Simulation summary

tetragonal TiSi (P4/nmm, tetragonal) was studied in DFT (PBEsol), where its density of electronic states g(E) within roughly 0.2 eV on either side of the Fermi level equals 1.038 states/eV per atom.
TiS2 (P-3m1) was studied in DFT-LDA, where its density of electronic states g(E) within roughly 0.2 eV on either side of the Fermi level equals 0.206 states/eV per atom and its mean carrier speed at the Fermi energy equals 3.545 10⁵ m/s.
tetragonal IrPdGe (P4/nmm, tetragonal) was studied in DFT-LDA, where its density of electronic states g(E) within roughly 0.2 eV on either side of the Fermi level equals 0.706 states/eV per atom.
monoclinic ordered NiGe$_{0.25}$Si$_{0.75}$ (Pm, monoclinic) (+3% equibiaxial strain in (001)) was studied in DFT (PBE), where its density of electronic states g(E) within roughly 0.2 eV on either side of the Fermi level equals 0.278 states/eV per atom and its ⟨σ$_{∥}$⟩ (tension positive) equals 6.949 GPa.
rhombohedral ScVC$_{2}$ (R$\bar{3}$m, rhombohedral) (+1.5% (0001) biaxial strain, out-of-plane dimension fixed) was studied in DFT-LDA, where its density of electronic states g(E) within roughly 0.2 eV on either side of the Fermi level equals 0.220 states/eV per atom, its mean carrier speed at the Fermi energy equals 3.928 10⁵ m/s, its strain energy equals 7.931 meV/atom and its ⟨σ$_{∥}$⟩ (tension positive) equals 8.416 GPa.
Experiment gives LaFeO3 (orthorhombic perovskite, Pnma) an ordered moment of 3.9 μB (for Fe). cubic LaFeO$_{3}$ was studied in DFT-LDA, where its density of electronic states g(E) within roughly 0.2 eV on either side of the Fermi level equals 0.481 states/eV per atom, its spin polarization near E$_{F}$ equals -56.88 % and its largest local spin magnetic moment μ$_{spin}$ equals 2.435 μB.
Within DFT (PBEsol), cubic LiScAuSn (F$\bar{4}$3m, cubic) is found to have a density of electronic states g(E) within roughly 0.2 eV on either side of the Fermi level of 0.540 states/eV per atom, a mean carrier speed at the Fermi energy of 4.120 10⁵ m/s, an elastic stiffness constant C$_{11}$ of 81.64 GPa, an elastic stiffness constant C$_{12}$ of 87.08 GPa and an elastic stiffness constant C$_{44}$ of 47.67 GPa.
Within DFT (PBEsol), orthorhombic Zr$_{3}$MoN$_{4}$ (Cmmm, orthorhombic) (P = 6 GPa) is found to have a density of electronic states g(E) within roughly 0.2 eV on either side of the Fermi level of 0.312 states/eV per atom.
Within r2SCAN meta-GGA, InCu3O2 (R-3m) (+2.4% biaxial strain in the (0001) plane) is found to have a density of electronic states g(E) within roughly 0.2 eV on either side of the Fermi level of 0.040 states/eV per atom, a strain energy of 2.595 meV/atom and a ⟨σ$_{∥}$⟩ (tension positive) of 1.108 GPa.
Within r2SCAN meta-GGA, hexagonal Ag$_{3}$Sn (P$\bar{6}$m2, hexagonal) (remark: doubtful) is found to have a density of electronic states g(E) within roughly 0.2 eV on either side of the Fermi level of 0.288 states/eV per atom and a mean carrier speed at the Fermi energy of 11.23 10⁵ m/s.
hexagonal PbSb (P$\bar{6}$m2, hexagonal) (lattice fixed to that of PbBi) was studied in DFT (PBE), where its density of electronic states g(E) within roughly 0.2 eV on either side of the Fermi level equals 0.626 states/eV per atom and its mean carrier speed at the Fermi energy equals 9.930 10⁵ m/s.
Within DFT (PBEsol), AlCu (P4/mmm) is found to have a density of electronic states g(E) within roughly 0.2 eV on either side of the Fermi level of 0.335 states/eV per atom.
Within DFT (PBEsol), rutile PdO$_{2}$ (P = 8 GPa) is found to have a density of electronic states g(E) within roughly 0.2 eV on either side of the Fermi level of 0.801 states/eV per atom.
Within WC, Ag2Cu3InSn2 (Pm) (at 4.5 GPa) is found to have a density of electronic states g(E) within roughly 0.2 eV on either side of the Fermi level of 0.334 states/eV per atom.
Within DFT (PBE), orthorhombic TaWMo$_{2}$P$_{4}$ (Pmm2, orthorhombic) is found to have a density of electronic states g(E) within roughly 0.2 eV on either side of the Fermi level of 0.381 states/eV per atom, a G$_{VRH}$ of 134.6 GPa, an E$_{Hill}$ of 335.2 GPa, a VRH Poisson's ratio of 0.245, a longitudinal acoustic velocity (polycrystalline average) of 6.486 km s⁻¹ and an isotropic aggregate V$_{S}$ of 3.770 km s⁻¹.
Within DFT (PBEsol), trigonal NbWMo (P3m1, trigonal) is found to have a density of electronic states g(E) within roughly 0.2 eV on either side of the Fermi level of 0.480 states/eV per atom and a mean carrier speed at the Fermi energy of 8.061 10⁵ m/s.